DFT results

ScAgSe2 [P212121]
functional: DFT-LDA
remark: doubtful: it includes the strain energy of another functional's geometry
energy of formation: -1.05 eV per atom

Cd4Zn4S7Se [P3m1]
functional: optB88-vdW
remark: doubtful: it includes the strain energy of another functional's geometry
energy of formation: -0.83 eV per atom

hcp Ni [P63/mmc]
functional: revPBE
volume: 11.1 Å³ per atom
measured: Ni (Fm-3m): volume 10.94 Å³/atom (293 K, diffraction)

LaYGa2O6 [I-42m]
functional: DFT (PBEsol)
hole mass (harmonic mean over directions): 0.862 m_e

ZrTiS4 [P21]
functional: DFT (PBE)
volume: 19.4 Å³ per atom

Pb2LuNbO6 [Fm-3m]
functional: DFT (PBEsol)
mean electron mass: 0.27 electron masses

K6SbBi [P-6m2]
functional: PET-MAD-S 1.6 (machine-learned potential)
energy of formation: -0.56 eV per atom

TiVSi4 [Amm2]
functional: DFT (PBEsol)
volume: 13.3 Å³ per atom

NaLaHf2O6 [Amm2], started as Cm
functional: DFT (PBEsol)
remark: doubtful: it includes the strain energy of another functional's geometry
energy of formation: -3.36 eV per atom

Na3OCl [Pm-3m], on the lattice of Na3OBr
functional: DFT (PBE)
mean electron mass: 0.36 electron masses

FeB-type YPt [Pnma], -2.4% [001] uniaxial strain
functional: DFT (PBEsol)
volume: 21.3 Å³ per atom

ZrTa4C5 [R-3m], (0001)-plane biaxial strain: +1.5%
functional: DFT (PBEsol)
volume: 11.5 Å³ per atom

PtS [P42/mmc], strained +5.4% in shear between [110] and [001]
functional: DFT-LDA
energy relative to the unstrained cell: 4.807 meV/atom
shear stress: 1.607 GPa

KCdBi [P4/nmm]
functional: r2SCAN meta-GGA
energy of formation: -0.43 eV per atom

VSSe [P3m1], (0001)-plane biaxial strain: +2%
functional: PBE+D3(BJ)
calculated band gap: 0.00 eV

L10 CoPd, (001)-plane biaxial strain: +1%
functional: DFT (PBEsol)
net moment: 1.13 μB per atom
measured: unstrained CoPd (Fm-3m): saturation moment per atom 1.16 μB (extrapolated to 0 K and infinite field, magnetic induction)